Simulation summary

At the PBEsol level, vacancy-ordered double perovskite cesium hexachlorotellurate(IV) (remark: without LO-TO splitting) shows a highest Γ-point phonon frequency of 279 cm-1. Experimentally, it has a highest zone-centre phonon of 289 cm⁻¹ (single crystal, Raman).
At the PET-OMAD-S (machine-learned potential) level, hexagonal close-packed lutecium (remark: without LO-TO splitting) shows a highest Γ-point phonon frequency of 112 cm-1.
At the r²SCAN level, trigonal MgZn₂SSe₂ (space group #156) (remark: without LO-TO splitting) shows a highest Γ-point phonon frequency of 345 cm-1.
According to r²SCAN, hexagonal close-packed yttrium (remark: without LO-TO splitting) has a highest Γ-point phonon frequency of 159 cm-1.
At the EAM (force field) level, B2 NiAl (space group Pm-3m) (+1.5% biaxial strain in the (001) plane, other dimensions held) (remark: without LO-TO splitting) shows a highest Γ-point phonon frequency of 310 cm-1.
At the MACE-MPA-0 (machine-learned potential) level, monoclinic ordered Bi₂Se₀.₅S₀.₅ (space group #7) (remark: doubtful: it relaxed to a cell whose proportions differ from the given one's by over 8%; without LO-TO splitting) shows a highest Γ-point phonon frequency of 237 cm-1.
According to PBE+U, tetragonal Pb₃ZrTi₂O₉ (space group #123) (remark: without LO-TO splitting) has a highest Γ-point phonon frequency of 706 cm-1.
According to CHGNet 0.3.0 (machine-learned potential), a two-dimensional crystal of carbon (C) (biaxially strained in plane by +2.4%) (remark: without LO-TO splitting) has a highest Γ-point phonon frequency of 1124 cm-1.
According to PBEsol, rock-salt LiCl (space group Fm-3m) (-1% biaxial strain in the (110) plane) (remark: without LO-TO splitting) has a highest Γ-point phonon frequency of 231 cm-1. Experiment gives LiCl (Fm-3m) a highest zone-centre phonon of 201 cm⁻¹ (film, far-infrared transmission).
According to r²SCAN, Nb₂CAl MAX phase (space group #194) (remark: without LO-TO splitting) has a highest Γ-point phonon frequency of 633 cm-1.
At the PBEsol level, CdZnSe2 (space group P3m1) (on the lattice of CdZnS2) (remark: without LO-TO splitting) shows a highest Γ-point phonon frequency of 263 cm-1.
According to PET-OMat-S (machine-learned potential), orthorhombic ordered Sn₀.₅Si₀.₅O₂ (space group #65) (shear strain of +6.75% between the [100] and [010] directions) (remark: without LO-TO splitting) has a highest Γ-point phonon frequency of 790 cm-1.
At the PBEsol level, trigonal GaAl₂PAs₂ (space group #156) (remark: without LO-TO splitting) shows a highest Γ-point phonon frequency of 420 cm-1.
At the r²SCAN level, cubic NiSc (space group #221) (+3% (001) biaxial strain, out-of-plane dimension fixed) (remark: without LO-TO splitting) shows a highest Γ-point phonon frequency of 182 cm-1.
At the MACE-MPA-0 (machine-learned potential) level, monoclinic PbIn₉ (space group #5) (remark: without LO-TO splitting) shows a highest Γ-point phonon frequency of 102 cm-1.
At the GFN1-xTB (tight binding) level, tetragonal ordered Ga₀.₈Al₀.₂P₀.₄As₀.₆ (space group #119) (remark: without LO-TO splitting) shows a highest Γ-point phonon frequency of 352 cm-1.
At the PET-OMat-S (machine-learned potential) level, monoclinic Co₃NiGeSi₃ (space group #6) (remark: without LO-TO splitting) shows a highest Γ-point phonon frequency of 403 cm-1.
At the PET-MAD-S 1.6 (machine-learned potential) level, trigonal Zr₆CN₅ (space group #164) (remark: without LO-TO splitting) shows a highest Γ-point phonon frequency of 556 cm-1.
According to PBEsol, trigonal ordered Si₀.₅Ge₀.₂₅Sn₀.₂₅ (space group #156) (uniaxial strain ε = -0.75% along [1-100]) (remark: without LO-TO splitting) has a highest Γ-point phonon frequency of 434 cm-1.
At the optB88-vdW level, tetragonal LiCuCl₂ (space group #123) (remark: without LO-TO splitting) shows a highest Γ-point phonon frequency of 222 cm-1.
According to BLYP, a two-dimensional crystal of indium trichloride (InCl₃) (remark: without LO-TO splitting) has a highest Γ-point phonon frequency of 271 cm-1.
At the rigid-ion Morse (force field) level, SnSi3O8 (space group C2) (remark: without LO-TO splitting) shows a highest Γ-point phonon frequency of 1057 cm-1.
According to PBEsol, monoclinic La₂SiGeO₇ (space group #8) (remark: without LO-TO splitting) has a highest Γ-point phonon frequency of 952 cm-1.
At the SevenNet-0 (machine-learned potential) level, tetragonal lithium orthoarsenate (Li₃AsO₄) (space group #139) (same cell size and shape as Li₃TaO₄) (remark: without LO-TO splitting) shows a highest Γ-point phonon frequency of 714 cm-1. In experiments on unstrained Li3AsO4 (Pnma), the highest zone-centre phonon is 888 cm⁻¹ (powder, infrared absorption).